## BIBO (BIBO), -1.6% [001] uniaxial strain
HSE results
computed band-gap energy: 5.24 eV
experiment: unstrained BiB3O6 (C2): band gap = 4.55 eV (single crystal)

## HgNBr (P21/c), at 4 GPa
HSE06@PBE results
computed band-gap energy: 1.00 eV

## InAlCO (P3m1, #156), biaxially strained by +2.4% in the (0001) plane
WC results
computed band-gap energy: 0.00 eV

## B2NAs (P3m1, #156)
HSE results
computed band-gap energy: 0.27 eV

## cubic sodium tetraselenoantimonate (I-43m, #217), (001) biaxial strain, ε_∥ = +2.4%, ε_⊥ = 0
HSE results
computed band-gap energy: 1.94 eV

## orthorhombic tridymite (silicon(IV) oxide) (C222_1, #20)
HSE06@PBE results
computed band-gap energy: 7.41 eV
experiment: SiO2 (amorphous, fused silica): band gap = 9.0 eV (298 K)

## Mo2Se3Te (P-6m2, #187), 15% unlike-species pairs, P3m1 ordering
HSE results
computed band-gap energy: 0.70 eV
experiment: Mo2Se3Te (alloy, P63/mmc): optical gap = 1.42 eV (1 layer, photoluminescence peak)

## MnFeCo2Ni4 (C2/m), -3.6% uniaxial strain along [001]
GGA-PBE results
computed band-gap energy: 0.00 eV

## KSrWNbO6 (F-43m), on the lattice of KCaWNbO6
GGA-PBE results
computed band-gap energy: 0.00 eV

## PtNiGe2 (Pmn21), +1% biaxial strain in the (001) plane
r2SCAN+rVV10 results
computed band-gap energy: 0.00 eV

## Al2PAs (R3m), +0.5% uniaxial strain along [0001]
GW (G₀W₀@PBE) results
computed band-gap energy: 2.03 eV

## SrSnCO (P3m1, #156)
HSE06@PBE results
computed band-gap energy: 1.27 eV